Calculated properties

[mBEEF] YAgSe2 [P-3m1] (remark: doubtful: it includes the strain energy of another functional's geometry): ΔE_f = -1.32 eV/atom
[DFT (r2SCAN)] Y3PtAu2In3 [P-62m], (10-10) surface, 6.6 Å film: E_surf = 1.40 J/m²
[DFT (LDA)] InAl5P3Sb3 [P3m1], Cd at the In position, substitution level 1/4 (remark: doubtful: it includes the strain energy of another functional's geometry): energy of substitution = -0.02 eV
[hybrid DFT (HSE06)] tantalum pentoxide (Ta2O5) [Cmmm], In at the Ta position, substitution level 1/12: computed largest E_g near the Fermi energy = 3.697 eV, computed occupied-unoccupied gap = 0.000 eV; vs experiment: undoped Ta2O5 (Amm2): band gap 4.0 eV (powder, diffuse reflectance)
[TM] Hf3Ti4CN6 [R3m], Sn substituting for Ti (site 3 of 4), 8.33% Sn: D(E) averaged from about 0.4 eV below to about 0.4 eV above E_F = 0.355 states/eV per atom
[r2SCAN+D3(BJ)] In8Te3Se4S [P3m1], neutral S-on-Te antisite (site 2 of 3), 48-atom cell, from the pure elements: E_f = -0.75 eV
[DFT-PBEsol] SrLaIr2Ge4 [Amm2], (010) surface, 6.6 Å film: electron work function = 3.78 eV
[hybrid DFT (HSE06)] BaMgLa2O5 [Immm], Sr at the Ba position, substitution level 1/5: computed largest E_g near the Fermi energy = 4.467 eV, computed occupied-unoccupied gap = 4.467 eV
[hybrid DFT (HSE06)] ordered Mg0.8Zn0.2Se(11-20) surface [R3m], 4.1 Å slab: E_surf = 0.38 J/m²
[DFT (r2SCAN)] LaY3HfZr3O14 [R-3m] (remark: doubtful): hole effective mass (harmonic mean over directions) = 0.825 m₀
[r2SCAN+SOC] LaPdSn2 [Cmcm]: D(E) averaged from about 0.2 eV below to about 0.2 eV above E_F = 0.420 states/eV per atom
[DFT-PBEsol] NbMnIrAl [F-43m] (remark: without LO-TO splitting): top zone-centre optical mode = 317 cm⁻¹
[DFT (r2SCAN)] gamma-Nb4N3 [I4/mmm], Au at the Nb position (5-fold site), substitution level 1/20: energy of substitution = 3.48 eV
[DFT-PBEsol] cubic perovskite potassium tantalate: median optical transition energy = 5.980 eV
[DFT (r2SCAN)] Ag2Te2Se [P-1], neutral H in an interstitial position, 30-atom cell, μ_i = μ_i(pure element) (remark: doubtful: it includes the strain energy of another functional's geometry): E_f = 0.64 eV
[DFT-PBEsol] WPt6Ni [P4/mmm]: D(E) averaged from about 0.4 eV below to about 0.4 eV above E_F = 1.084 states/eV per atom, spin polarization near E_F = -13.78 %, maximum local spin moment = 0.394 μB
[TASK] CaGaI3 [C2/m], (110) surface, 12.9 Å film: ionization potential = 6.24 eV
[DFT (r2SCAN)] titanium trialuminide (TiAl3) [I4/mmm], Nb at the Ti position (site 2 of 2), 25% Nb substitution: D(E) averaged from about 0.4 eV below to about 0.4 eV above E_F = 0.297 states/eV per atom
[BEEF-vdW] BaScAs(101) surface [P4/nmm], 7.9 Å slab (remark: doubtful: it includes the strain energy of another functional's geometry): E_surf = 0.79 J/m²
[DFT (LDA)] UCu2P2 [P-3m1]: D(E) averaged from about 0.2 eV below to about 0.2 eV above E_F = 1.040 states/eV per atom, spin polarization near E_F = 97.53 %, maximum local spin moment = 1.696 μB; vs experiment: ordered moment 2 μB (for U)
[DFT (r2SCAN)] ZrTa2C3 [C2/c]: computed electronic band gap = 0.00 eV
[r2SCAN+SOC] Ba3Zn4Ge2(110) surface [C2/m], 8.2 Å slab: computed electronic band gap = 0.00 eV
[PET-MAD-S 1.6 (machine-learned potential)] Zr4IrPt [P4/mcc]: polycrystalline shear modulus in the Voigt-Reuss-Hill approximation = 31.58 GPa, aggregate Young's modulus Y (VRH) = 87.52 GPa, C11 = 177.9 GPa, C12 = 129.0 GPa, C13 = 90.71 GPa, C33 = 175.5 GPa
[HLE16] Mg2CdSe2Te(100) surface [Cmc21], 19.6 Å slab: ionization potential = 7.15 eV